Q: What does PBEsol give for a (1 0 0)-oriented surface of Ag4TiS4 [I-42m] (film thickness 8.8 Å)?
A: The valence band maximum below the vacuum level is 5.32 eV.

Q: What does LDA give for MgAl3 [P63/mmc]?
A: The D(E) averaged from about 0.4 eV below to about 0.4 eV above EF is 0.389 states/eV per atom and the ΔE_mix vs. P63/mmc Mg and P63/mmc Al is -5.947 meV per atom.

Q: What does PBE+D4 give for a 2D sheet of ordered As2S1.5Se1.5 [Cm] (1-layer)?
A: The electron affinity χ is 4.41 eV.

Q: What does rev-vdW-DF2 give for SnSb2Te4 [R-3m]?
A: The cell length a is 4.367 angstrom, the c is 41.51 angstrom, the density is 6.343 g/cm3, the mean nearest-neighbour distance is 3.084 angstrom and the average layer-to-layer distance is 13.84 angstrom.
When it is measured, a = 4.298, c = 41.57 Å (trigonal) and the density is 6.493 g/cm³ (trigonal, calculated from lattice parameters).

Q: What does PW91 give for zinc-blende aluminium phosphide [F-43m]?
A: The calculated energy gap is 1.57 eV.
Experimentally, it has a band gap of 2.49 eV (zincblende, 0 K, indirect).

Task: estimate the rev-vdW-DF2 result for As substituting for Te (next to 3 Ti) in TiMoTe4 [P-6m2] (1 in 16).
Answer: D(E) averaged from about 0.4 eV below to about 0.4 eV above EF 0.420 states/eV per atom

Q: What does PBEsol give for a Mn substitutional on Ru in Ru2CoNiAl4 [R-3m] (on 1 of 8 sublattice sites)?
A: The D(E) averaged from about 0.4 eV below to about 0.4 eV above EF is 0.349 states/eV per atom.

Task: estimate the PBE result for a Br substitutional on S (site 2 of 2) in α-sodium disulfide (Br doping level: 16.7%).
Answer: cell length a 7.617 angstrom, c 5.710 angstrom, mean shortest interatomic distance from the doping site 2.855 angstrom and change in average atomic volume 4.569 %

Task: estimate the HSE06 result for ScTlS2 [P63/mmc].
Answer: calculated lowest direct bandgap 2.710 eV

Q: What does PBE give for ordered ZnS0.25Se0.25Te0.5 [Cm]?
A: The K0 is 51 GPa.

Q: What does MS2 give for MgZrRuIn [P4mm]?
A: The D(E) averaged from about 0.2 eV below to about 0.2 eV above EF is 0.498 states/eV per atom and the Fermi-surface average of vF is 4.338 10⁵ m/s.

Task: estimate the LDA result for a (0 1 0)-oriented surface of zirconium diphosphide [Pnma] (film thickness 7.0 Å) (remark: doubtful: it includes the strain energy of another functional's geometry).
Answer: surface energy per unit area 1.80 J/m2

Q: What does PBE+D3(BJ) give for a 2D sheet of 1T-hafnium disulphide (2 monolayers)?
A: The average electron effective mass is 0.43 m0.

Task: estimate the MACE-MPA-0 (machine-learned potential) result for rutile VO2 [P42/mnm] (remark: doubtful: it relaxed to a cell whose proportions differ from the given one's by over 8%).
Answer: V/N 10.3 Å³/atom
When it is measured, the volume is 9.77 Å³/atom (diffraction).

Q: What does PBEsol give for a (1 0 0)-oriented surface of LiP5 [Pna21] (film thickness 15.8 Å) (remark: doubtful: the cells may differ in a second way, such as a distortion that only some of them made, so their differences needn't come from the stated change)?
A: The calculated energy gap is 0.72 eV.

Q: What does r2SCAN give for a (0 1 0)-oriented surface of W3Re [Immm] (film thickness 4.4 Å)?
A: The surface energy per unit area is 3.10 J/m2.

Task: estimate the r2SCAN result for a (11-20)-oriented surface of GeSi2 [P3m1] (film thickness: 7.9 Å, termination: H) (remark: doubtful: it includes the strain energy of another functional's geometry).
Answer: γ (relative to bulk and molecular H2) 0.192 J/m2

Q: What does PBEsol give for a neutral Bi interstitial in CaZn2AsBi [P3m1] (30-atom cell, chemical potentials of the pure elements) (remark: doubtful: it includes the strain energy of another functional's geometry)?
A: The energy of formation is 2.02 eV.

Task: estimate the PBE+rVV10L result for dinickel boride [I4/mcm].
Answer: D(E) averaged from about 0.2 eV below to about 0.2 eV above EF 0.608 states/eV per atom

Q: What does PBE+D3(BJ) give for an In substitutional on Mo (site 1 of 4) in ordered MoS1.25Se0.75 [P3m1] (on 1 of 12 sublattice sites)?
A: The cell length a is 3.228 angstrom, the c is 24.63 angstrom, the average distance from the dopant site to its 6 nearest neighbors is 2.671 angstrom and the change in average atomic volume is 1.989 %.

Q: What does r2SCAN give for a (0 1 0)-oriented surface of scotlandite (lead(II) sulfite) (film thickness 5.4 Å)?
A: The mean nearest-neighbour distance is 1.695 angstrom, the film thickness (nucleus to nucleus) is 4.763 angstrom and the min. internuclear distance is 1.478 angstrom.

Q: What does vdW-DF-C09 give for a (1 0 0)-oriented surface of ZrTi5N6 [C2/m] (film thickness 19.2 Å)?
A: The D(E) averaged from about 0.2 eV below to about 0.2 eV above EF is 0.430 states/eV per atom.

Task: estimate the PBEsol result for rock-salt NaBr [Fm-3m].
Answer: K0 22 GPa
In the lab, it shows a bulk modulus of 19.5 GPa (ultrasonic).

Task: estimate the PBEsol result for ZrSiC2 [R3m].
Answer: cell length a 3.286 angstrom and c 16.86 angstrom

Q: What does EAM (force field) give for a (1 1 0)-oriented surface of AgPdAl2 [Fm-3m] (film thickness 4.4 Å)?
A: The surface energy per unit area is 1.06 J/m2.

Task: estimate the PBE result for the (110) surface of AlSb [F-43m] (13.1 Å film) (remark: doubtful: it includes the strain energy of another functional's geometry).
Answer: surface energy per unit area 0.54 J/m2

Task: estimate the PBE+D3 result for a (11-20)-oriented surface of Si2CGe [R3m] (film thickness 3.6 Å) (remark: doubtful: it includes the strain energy of another functional's geometry).
Answer: surface energy per unit area 0.92 J/m2

Task: estimate the PET-OMat-S (machine-learned potential) result for a (1 0 0)-oriented surface of tetragonal hafnia (film thickness 10.8 Å).
Answer: surface energy per unit area 0.98 J/m2

Task: estimate the r2SCAN result for rock-salt CaSe [Fm-3m].
Answer: Poisson's ratio (Voigt–Reuss–Hill average) 0.218, longitudinal acoustic velocity (polycrystalline average) 5.160 km s⁻¹, S-wave velocity of the polycrystalline material 3.097 km s⁻¹ and θD from the mean sound velocity 343.2 K

Q: What does PET-OMat-S (machine-learned potential) give for ordered In0.5Ga0.5B3Sb4 [Amm2]?
A: The longitudinal acoustic velocity (polycrystalline average) is 4.812 km s⁻¹, the S-wave velocity of the polycrystalline material is 2.804 km s⁻¹ and the θD from the mean sound velocity is 333.3 K.

Task: estimate the PBE result for the (100) surface of IrNiGe2 [Pmn21] (7.3 Å film).
Answer: mean nearest-neighbour distance 2.401 angstrom, film thickness (nucleus to nucleus) 5.597 angstrom and min. internuclear distance 2.357 angstrom

Task: estimate the PBEsol result for a (11-20)-oriented surface of layered LiTiO2 (film thickness 8.6 Å).
Answer: surface energy per unit area 1.72 J/m2